Within HSEsol, MnVO3 in R-3 (at 1.5 GPa) is found to have a net magnetic moment μ of 0.80 μB per atom.

Ca3SiO in Imma (under biaxial strain of -1% in the (001) plane) was studied in PBE, where its unit-cell edge length a equals 6.607 Å, its unit-cell edge length b equals 9.348 Å, its c equals 6.741 Å, its density ρ equals 2.622 g/cm^3, its average nearest-neighbour interatomic distance equals 2.502 Å and its shortest bond length from Ca to its first coordination sphere equals 2.358 Å. Measurements on Ca3SiO (Imma) find a = 6.67, b = 9.43, c = 6.67 Å (powder X-ray diffraction, on the paper's own axes).

Within PBE+D3, trimagnesium diantimonide in Pn-3m is found to have a ΔHf of -0.25 eV per atom. In experiments on Mg3Sb2 (α, P-3m1), the formation enthalpy is -71.74 kcal/mol (298 K).

lithium niobite (LiNbO2) ((11-20)-plane biaxial strain: +2%, cell clamped out of plane) was studied in GW (G0W0 from PBE), where its calculated Eg^dir equals 2.267 eV.

A two-dimensional crystal of elemental phosphorus (biaxial strain ε∥ = +1.6%) was studied in MS2, where its strain energy Es equals 5.419 meV/atom and its avg. in-plane σ2D (tension > 0) equals 1.411 N/m.

A sheet of TiSnS4 (+1.2% biaxial strain in its plane) was studied in HSEsol, where its IP equals 7.11 eV.

Within PBEsol, V3GeN in Cmcm (at 5 GPa) is found to have a volume per atom of 11.3 Å3/atom.

Within r2SCAN, TaNb2WO8 in P-1 is found to have a volume per atom of 11.6 Å3/atom.

Within MACE-MPA-0 (machine-learned potential), Zr2TiSe6 in P-3m1 (remark: without LO-TO splitting) is found to have a highest optical phonon frequency at Γ of 210 1/cm.

Within GFN1-xTB (tight binding), SnSi6C in Cm (remark: without LO-TO splitting) is found to have a highest optical phonon frequency at Γ of 620 1/cm.

MgAu2SnSe4 in C2/m was studied in PET-OMAD-S (machine-learned potential), where its Voigt–Reuss–Hill shear modulus equals 15.03 GPa, its E_VRH equals 41.17 GPa, its VRH Poisson's ratio equals 0.370, its longitudinal wave velocity of the polycrystalline aggregate equals 3.081 km/s, its polycrystalline shear wave velocity equals 1.401 km/s and its Debye temperature from elastic constants equals 165.1 K.

InGa3N4 in P3m1 (at the lattice parameters of InAl3N4) was studied in RPBE, where its directional harmonic mean hole mass ⟨1/mh*⟩⁻¹ equals 0.488 m0.

Within GW (G0W0 from PBE), zinc metasilicate in Cm is found to have a calculated Eg^dir of 3.118 eV.

Within PBE, SnPb5Si2 in P3m1 (remark: without LO-TO splitting) is found to have a highest optical phonon frequency at Γ of 408 1/cm.

Within LDA, LiFeNbO4 in Imma (-2.4% uniaxial strain along [100]) is found to have a unit-cell edge length a of 5.667 Å, a unit-cell edge length b of 6.093 Å, a c of 8.588 Å, a density ρ of 4.920 g/cm^3, an average nearest-neighbour interatomic distance of 1.969 Å and a shortest bond length from Li to its first coordination sphere of 1.952 Å.

Within PBE, GaP in F-43m (on the lattice of GaAs) (remark: without LO-TO splitting) is found to have a highest optical phonon frequency at Γ of 292 1/cm. Experiment gives unstrained GaP (zincblende, F-43m) a highest zone-centre phonon of 365 cm⁻¹ (quoted experimental phonon frequency).

Within PBEsol, Y2InGaO6 in R3 is found to have an average electron effective mass of 0.34 m0.

Within PBE, TiGe2O6 in C222 (remark: doubtful) is found to have an average electron effective mass of 1.26 m0.

Within PBE, Li2ZnCdP2 in P-4m2 (-2% strain applied along the [100] axis) is found to have a strain energy Es of 2.420 meV/atom and a σ (uniaxial, tension positive) of -2.182 GPa.

Within r2SCAN+rVV10, anti-Ruddlesden-Popper Ca4Sb2O in I4/mmm is found to have a C33 of 99.09 GPa, a C44 of 32.03 GPa, a VRH Poisson's ratio of 0.221, a longitudinal wave velocity of the polycrystalline aggregate of 5.185 km/s, a polycrystalline shear wave velocity of 3.104 km/s and a Debye temperature from elastic constants of 348.7 K.

Within GLLB-SC, Zn2HfGeO6 in R3 (under 4 GPa pressure) (remark: doubtful) is found to have a directional harmonic mean hole mass ⟨1/mh*⟩⁻¹ of 3.852 m0.

V7FeO12 in Cm was studied in PBE+U, where its net magnetic moment μ equals 0.85 μB per atom.

Ti3Co2Al2 in C2/m (under biaxial strain of +1.5% in the (001) plane) was studied in PBEsol, where its near-Fermi-level density of states (DOS, window half-width ≈ 0.2 eV) equals 0.915 states/eV per atom, its strain energy Es equals 3.991 meV/atom and its average in-plane normal stress (+ tensile, − compressive) equals 2.852 GPa.

Within r2SCAN, Cu2AuSn in Fm-3m is found to have a density ρ of 11.69 g/cm^3.